[r²SCAN+D3(BJ)] trigonal TiSn₃NbS₁₀ (P3m1, No. 156), neutral sulfur monovacancy (site 1 of 10), 45-atom supercell: density of electronic states g(E) within roughly 0.4 eV on either side of the Fermi level = 0.229 states/eV per atom
[rev-vdW-DF2] orthorhombic ScSCl (Pmmn, No. 59), 2D form, 1 ML (remark: doubtful): average electron effective mass = 1.09 mₑ
[r²SCAN] L21 TiCo₂Al: density of electronic states g(E) within roughly 0.4 eV on either side of the Fermi level = 0.346 states/eV per atom, degree of spin polarisation around E_F = 86.38 %, largest local spin magnetic moment μ_spin = 0.808 μB [experiment: ordered moment = 0.35 μB (for Co)]
[EAM (force field)] orthorhombic FeCo₃Ni₁₂ (Amm2, No. 38): transverse acoustic velocity v_T in polycrystalline form = 2.964 km s⁻¹, Debye temperature from elastic wave velocities = 443.9 K
[HISS] TaNiGa (P31m), Ge substituting for Ga, 1 in 9: density of electronic states g(E) within roughly 0.4 eV on either side of the Fermi level = 0.323 states/eV per atom
[HSE06] rhombohedral Y₈Si₃PTe₄ (R3̄m, No. 166), yttrium-site gadolinium (next to 3 Si and 3 Te), sublattice concentration 1/16: total spin moment m_s of the cell = 7.028 μB, largest local spin magnetic moment μ_spin = 7.090 μB
[HSE06] tetragonal Hf₃TiMo₄N₄ (I4mm, No. 107): density of electronic states g(E) within roughly 0.4 eV on either side of the Fermi level = 0.337 states/eV per atom, ΔE_mix vs. P4/nmm HfMoN and P4/nmm TiMoN = 18.41 meV/atom
[PBEsol] trigonal Sr₂Ag₆Sn (P3̄m1, No. 164): C33 = 80.07 GPa, C44 = 9.00 GPa, Poisson's ratio (Voigt–Reuss–Hill average) = 0.437, polycrystalline P-wave velocity = 3.122 km s⁻¹, transverse acoustic velocity v_T in polycrystalline form = 1.046 km s⁻¹, Debye temperature from elastic wave velocities = 126.1 K
[BEEF-vdW] tetragonal TaNi₂AlGe₂ (I4mm, No. 107) (remark: doubtful: the cell and its end members may not have kept one structure): ΔE_mix vs. P4/mmm TaNi₂Al₃ and P4/mmm TaNi₂Ge₃ = -5.325 meV/atom
[optB88-vdW] CuGeP2 (I-42d), (110) surface, 3.7 Å film: density of electronic states g(E) within roughly 0.2 eV on either side of the Fermi level = 0.676 states/eV per atom
[GAM] In2Al3P2As3 (C2), neutral P interstitial, 30-atom cell: total spin moment m_s of the cell = 1 μB, largest local spin magnetic moment μ_spin = 0.264 μB
[LDA] tetragonal Ca₃Y (P4/nmm, No. 129): density of electronic states g(E) within roughly 0.2 eV on either side of the Fermi level = 1.429 states/eV per atom